First-principles data

r2SCAN predicts that the (100) surface of Sc<sub>2</sub>YN<sub>3</sub> [P4/nmm] (9.8-Å-thick slab) has an electron affinity of 2.32 eV.
HSE06 predicts that a neutral Ca monovacancy (V<sub>Ca</sub>) in SnZnCa<sub>2</sub> [P4/mmm] (supercell size: 32 atoms) has a density of states within about 0.4 eV of the Fermi level of 0.298 states/eV per atom.
SevenNet-0+D3(BJ) (machine-learned potential) gives a neutral Te vacancy in Mg2Zn2Se3Te [Cm] (32-atom cell, from the pure elements) a formation energy of 3.19 eV.
r2SCAN predicts that the (0001) surface of Mo<sub>4</sub>V [R-3m] (13.4-Å-thick slab) has a surface energy of 3.34 J/m².
PBEsol predicts that a neutral Ta monovacancy (V<sub>Ta</sub>) in Sn<sub>2</sub>Ta [I4/mcm] (supercell size: 24 atoms) has a density of states within about 0.4 eV of the Fermi level of 0.639 states/eV per atom.
r2SCAN predicts that neutral interstitial Y (Y<sub>i</sub>) in In<sub>3</sub>YN<sub>4</sub> [Pm-3m] (supercell size: 32 atoms) has a density of states within about 0.4 eV of the Fermi level of 0.109 states/eV per atom.
r2SCAN gives a neutral Te vacancy (site 2 of 2) in Pb8S3SeTe4 [R-3m] (32-atom cell, from the pure elements) a formation energy of 2.51 eV.
SevenNet-l3i5 (machine-learned potential) gives rock-salt tin selenide [Fm-3m] a volume of 27.8 Å³ per atom. In the lab, SnSe (Fm-3m) shows a volume of 27.27 Å³/atom (diffraction).
r2SCAN predicts that the (001) surface of TaSr<sub>2</sub>N<sub>3</sub> [C2/c] (12.5-Å-thick slab) has a surface energy of 0.98 J/m².
LDA gives the (10-10) surface of Ti<sub>2</sub>Si [P6<sub>3</sub>/mmc] (15.2-Å-thick slab) (remark: doubtful: it includes the strain energy of another functional's geometry) a surface energy of 2.79 J/m².
r2SCAN predicts that the (100) surface of Ni<sub>7</sub>Pd<sub>3</sub> [C2/m] (19.1-Å-thick slab) has a surface energy of 2.01 J/m².
PBEsol predicts that the (010) surface of In5P2Sb3 [Immm] (11.5 Å film) has a density of states within about 0.2 eV of the Fermi level of 0.349 states/eV per atom.
SevenNet-0 (machine-learned potential) predicts that substitutional N on the S site (N<sub>S</sub>) in PtTiSTe<sub>3</sub> [P3m1] (1/4 substitution) (remark: doubtful: it includes the strain energy of another functional's geometry) has a substitution energy of 0.85 eV.
rev-vdW-DF2 gives the (101) surface of rutile-type tungsten dioxide (4.7-Å-thick slab) a density of states within about 0.2 eV of the Fermi level of 0.330 states/eV per atom.
HISS gives the (100) surface of InGaPAs [Pmm2] (10.1 Å film) an ionization potential of 5.60 eV.
AM05 gives monoclinic wolframite-type copper tungstate [P2/c] (remark: not the ground state; doubtful: the smearing may have much effect on the result) a largest spin moment on one atom of 0.012 μB. As measured, CuWO4 (P-1) has an ordered moment of 0.67 μB (for Cu).
r2SCAN gives substitutional Zn on the Mg site (Zn<sub>Mg</sub>) (10-fold site) in ScMg<sub>12</sub> [I4/mmm] (8.33% Zn doping) a density of states within about 0.4 eV of the Fermi level of 0.419 states/eV per atom.
PBEsol predicts that Rh6CuAl5 [Cmmm] has an elastic Debye temperature of 500.2 K.
r2SCAN predicts that a neutral Al monovacancy (V<sub>Al</sub>) (site 2 of 3) in Al<sub>2</sub>GaInP<sub>4</sub> [P-4m2] (supercell size: 32 atoms) has a mean outward shift of the defect site's first shell of neighbours of -0.684 Å and a largest shift of a host atom of 2.437 Å.
LDA predicts that the (001) surface of MgCaGe [P4/nmm] (14.6-Å-thick slab) (remark: doubtful: it includes the strain energy of another functional's geometry) has a surface energy of 0.62 J/m².
HSE06 gives a neutral Li interstitial defect (Li<sub>i</sub>) in Zn<sub>2</sub>SeTe [Cm] (supercell size: 36 atoms) a calculated widest gap near the Fermi level of 1.961 eV and a calculated gap between filled and empty levels of 0.000 eV. Experimentally, undoped ZnSe0.5Te0.5 (alloy, F-43m) has a band gap of 2.12 eV.
SCAN+rVV10 predicts that Ti<sub>3</sub>HfP<sub>2</sub> [I4mm] has a calculated band gap of 0.00 eV.
r2SCAN gives the (110) surface of Cu<sub>2</sub>PdTi<sub>2</sub> [P4/nmm] (4.5-Å-thick slab) a surface energy of 1.78 J/m².
r2SCAN predicts that Al<sub>6</sub>MoNb [C2/m] has a density of states within about 0.4 eV of the Fermi level of 0.225 states/eV per atom, a spin polarisation near the Fermi level of 16.79 % and a largest spin moment on one atom of 0.529 μB.
HSE12s gives a sheet of AgSeO3 [P-1] (1 layer) a calculated band gap of 1.03 eV.
PET-OMAD-S (machine-learned potential) predicts that Nb2Rh2InSb [I-42d] has an elastic constant C44 of 64.72 GPa, a Poisson's ratio (Hill average) of 0.313, a longitudinal speed of sound in a polycrystal of 5.161 km/s, a transverse speed of sound in a polycrystal of 2.695 km/s and an elastic Debye temperature of 335.6 K.
MS-B86bl gives Co3PdNi [Cmcm] a net magnetic moment of 1.26 μB per atom.
PBEsol gives AlZn<sub>3</sub>La<sub>2</sub>Ge<sub>4</sub> [P-4m2] a formation energy of -0.46 eV per atom.
rVV10 gives Pd3V2S8 [P-3m1] a mean electron effective mass of 0.94 electron masses.
r2SCAN+D3(BJ) predicts that Ga<sub>9</sub>In<sub>15</sub>Te<sub>12</sub>AsSe<sub>11</sub> [P31m] has a lattice constant a of 7.066 Å and a lattice constant c of 33.93 Å.
HSE06 predicts that SrCu7O12 [Im-3] has a density of states within about 0.4 eV of the Fermi level of 0.211 states/eV per atom.
r2SCAN predicts that a neutral Se interstitial in Be2CdZn2Se5 [R3m] (40-atom cell, from the pure elements) has a formation energy of 1.94 eV.